DFT results

We ran HSE03 on SrPbZr2O6 (space group I-42m, no. 121) (ε_biax = -1.5% in the (001) plane) and found that its calculated band gap is 4.3 eV.

We ran GGA-PBE on delafossite AgCoO2 (space group R-3m, no. 166) and found that its density is 7.530 g/cm³, its mean distance to the nearest neighbour is 2.111 Å, its lattice constant a is 2.848 Å, its lattice constant c is 18.73 Å and its mean distance from the Ag site to its 6 nearest neighbours is 2.699 Å. In experiments on AgCoO2 (R-3m), a = 2.873, c = 18.336 Å (3-layer polytype, powder).

We ran HSE03 on Mg2HgS2Se (space group P3m1, no. 156) (keeping the Cd2HgS2Se lattice) and found that its calculated band gap is 1.3 eV.

We ran GGA-PBE on AgBiAsI (space group Pmc21) and found that its formation energy is 0.1 eV per atom.